Calculated properties

Crystal; Space group; System; Method; Remark; Result; observed
Zn2SiO4 (zinc orthosilicate); Pmn2_1, orthorhombic; -; r²SCAN; -; "hydrostatic piezoelectric strain constant 1.2 pC/N; minimum principal converse piezoelectric coefficient d with the field along the polar axis -5.1 pC/N; highest piezoelectric charge constant in shear 11.4 pC/N; maximum thickness-shear mode (TSM) coupling k² 9.3 %"; -
LiHoMgWN4; Pc, monoclinic; -; r2SCAN, for one domain at 0 K; -; magnitude of the longitudinal piezoelectric coefficient d33 along c 152.5 pC/N; -
LuY(BO3)2; R-3, rhombohedral; -; r2SCAN0; -; calculated energy gap 8.20 eV; -
Sb2Se; P-3m1, trigonal; -; r2SCAN+rVV10, with independent particles; -; "imaginary refractive index k of the film at 248 nm 2.54; n (film, λ = 248 nm) 1.02"; -
CaCd(CN2)2; R-3m, rhombohedral; -; HSE; -; "calculated lowest direct bandgap 4.34 eV; volumetric mass density 3.46 g/cm3; E_hull (compound itself excluded from the hull) 52 meV/atom"; -
MgBeSi2As4; I-4, tetragonal; -; TASK; -; calculated TASK band gap indirectness (E_dir − Eg) 0.00 eV; -
Tl4PdI6(101) surface; P4/mnc, tetragonal; -; r2SCAN+rVV10; perhaps lowered by a distortion; surface energy σ 0.34 J/m2; -
BSe (boron monoselenide); P6_3/mmc, hexagonal; -; HSE06+D3; -; net spin moment 0.00 μB/atom; -
V2O3F; Pmma, orthorhombic; -; r2SCAN+U; -; average volume per atom 10.4 Å3/atom; -
LaTaO4 (lanthanum orthotantalate); C2/c, monoclinic; -; r²SCAN; without LO-TO splitting; highest optical phonon frequency at Γ 803 cm^-1; LaTaO4 (P21/c): highest zone-centre phonon 832 cm⁻¹ (polycrystal, 97.5% dense, infrared reflectivity fit)
AgCuSb2S4; P2_1/m, monoclinic; -; r²SCAN; -; net spin moment 0.00 μB/atom; -
LiZnTiWO6; R3; -; r2SCAN+rVV10; -; "maximum magnetic moment on an individual atom 0.30 μ_B; spontaneous magnetization 0.11 T; energy advantage of parallel spin alignment over the best alternative arrangement 4 meV per magnetic atom"; -
InV7O18; P-1, triclinic; -; r2SCAN+U; -; "shear elastic modulus 25 GPa; E 61 GPa"; -
TiVB4; P6/mmm; -; r²SCAN; -; electrical resistivity at 300 K 11.3 uOhm cm; -
Co3GeSi5; P-3m1, trigonal; -; r²SCAN; -; heat of formation -0.32 eV per atom; -
GdBiV2O8; I-4m2, tetragonal; -; r²SCAN; -; average volume per atom 14.0 Å3/atom; -
RuBO3; R-3c, rhombohedral; temperature: 300; Boltzmann equation in the hybrid HSE06; -; "average phonon broadening relative to mode frequency at 300 K from the BTE with the HSE06 hybrid functional 0.52 %; coherence fraction κC/κL at 300 K (HSE06, BTE) 0.42 %"; -
Be3Nb2N4; P-6m2; -; r²SCAN; -; "volumetric mass density 5.77 g/cm3; E_hull (compound itself excluded from the hull) 15 meV/atom; cohesive energy 6.06 eV per atom; Fermi-level density of states 0.01 per eV per atom"; -
AgCrP2S6 (silver chromium thiophosphate); P312, trigonal; -; harmonic phonons (r2SCAN+rVV10, with PBEsol+U's Born charges); -; "lowest zone-center optical phonon frequency from r2SCAN (imaginary modes shown as negative) 59 cm^-1; r2SCAN maximum zone-center phonon frequency without the nonanalytic correction 576 cm^-1; ω_min at cell-doubling q-points (r2SCAN, negative if imaginary) 37 cm^-1; r2SCAN most negative phonon frequency (0 if no imaginary modes) 0 cm^-1; maximum phonon frequency (r2SCAN) 595 cm^-1; average phonon frequency ⟨ω⟩ calculated with r2SCAN 260 cm^-1"; AgCrP2S6 (P2/c): highest zone-centre phonon 656.8 cm⁻¹ (Raman scattering)
MgInGaSnN4; Pc, monoclinic; -; r2SCANh; -; calculated energy gap 1.95 eV; -
Ge5P6Se5; Pm, monoclinic; -; r2SCAN+rVV10; -; net spin moment 0.00 μB/atom; -
MgAl2SiN4; Cmc2_1, orthorhombic; -; r2SCAN+rVV10; -; heat of formation -1.51 eV per atom; -
PbNd3Sn3TaO14; P21; -; HSE; 4f levels left out; calculated lowest direct bandgap 4.08 eV; -
Zn3BeSi2O8; R3, rhombohedral; -; r²SCAN; -; average volume per atom 11.3 Å3/atom; -
Ni2FeS3; Pnma, orthorhombic; -; r²SCAN; -; average volume per atom 14.3 Å3/atom; -
RuNOF3; Aea2, orthorhombic; -; optB86b-vdW; -; net spin moment 0.00 μB/atom; -
Ti2Mo2In; I4/mmm; compare: mixture; BEEF-vdW against the same mixture relaxed again; -; E(compound) − E(competing-phase mixture) in BEEF-vdW 57 meV/atom; -
Mo2SiSe2S4; P-3m1, trigonal; temperature: 500; r2SCAN+rVV10; -; "lattice thermal conductivity along the most conductive direction at 500 K (BTE, r2SCAN) 32.27 W m⁻¹ K⁻¹; isotope-pure κph at T = 500 K, averaged over directions (BTE, r2SCAN) 23.08 W m⁻¹ K⁻¹; four-phonon scattering rate of heat-carrying phonons normalized to their total rate at 500 K (Boltzmann equation, r2SCAN functional) 3.8 %; Λ at κ_cum/κL = 0.5 (r2SCAN phonon BTE, 500 K) 65.0 nm; phononic thermal conductivity κph parallel to the crystallographic a axis at 500 K from the BTE at the r2SCAN level 32.27 W m⁻¹ K⁻¹; κ_lat,b (500 K, BTE, r2SCAN) 32.27 W m⁻¹ K⁻¹"; -
Rb3TlO3; C2/m, monoclinic; -; HSE; -; "calculated lowest direct bandgap 2.75 eV; calculated Eg (with SOC) 2.74 eV"; -
Sr2OCl2; Ibam, orthorhombic; -; r²SCAN; -; "shear elastic modulus 12 GPa; E 33 GPa"; -
KCu3Re6Te3S8; R3c, rhombohedral; -; r²SCAN; -; net spin moment 0.00 μB/atom; -
TaW2B(010) surface; Cmcm, orthorhombic; -; r²SCAN; -; surface energy σ 3.46 J/m2; -